tetragonal CuPN2 [I-42d, no. 122], +2.25% uniaxial strain along [110], other dimensions held by GGA-PBEsol → calculated band gap 1.75 eV
trigonal AlB2P3 [P3m1, no. 156] by HSE → calculated band gap 0.82 eV
trigonal GaBNAs [P3m1, no. 156] by HISS → calculated band gap 0.94 eV
MoSi2-type Ti2Pd [I4/mmm] by WC → calculated band gap 0.00 eV
cubic AuSrBaAs [F-43m, no. 216], on the lattice of BaSrAuSb by r²SCAN → calculated band gap 0.85 eV
ZrNi2 [Fd-3m] by HSE12s → calculated band gap 0.00 eV
monoclinic Y6P3Te2S [C2/m, no. 12] by HSE → calculated band gap 0.00 eV
rhombohedral In2CdGeO6 [R3, no. 146] by WC → calculated band gap 1.02 eV
SrAgIn2Ge [I4mm] by HSE → calculated band gap 0.00 eV
tetragonal CdCsP [P4/nmm, no. 129] by DD-r2SCANH → calculated band gap 1.32 eV
rhombohedral Cd4HgSSe4 [R3m, no. 160], on the lattice of HgZn4SSe4 by HSE12s → calculated band gap 1.35 eV
tetragonal TlLi2AsS4 [I-42m, no. 121] by GGA-PBEsol → calculated band gap 1.20 eV
cubic GaRhIrSc [F-43m, no. 216] by r2SCAN+SOC → calculated band gap 0.00 eV
monoclinic MoP2 [C2/m, no. 12], +3% biaxial strain in the (001) plane by HISS → calculated band gap 0.00 eV [experiment: unstrained MoP2 (orthorhombic Cmc21): band gap 0 eV (metallic, no gap)]
hexagonal CuPtSr [P-6m2, no. 187], on the lattice of SrPtZn by vdW-DF-C09 → calculated band gap 0.00 eV
wurtzite AlN by GGA-PBEsol → calculated band gap 4.08 eV [experiment: band gap 6.2 eV (wurtzite, 298 K)]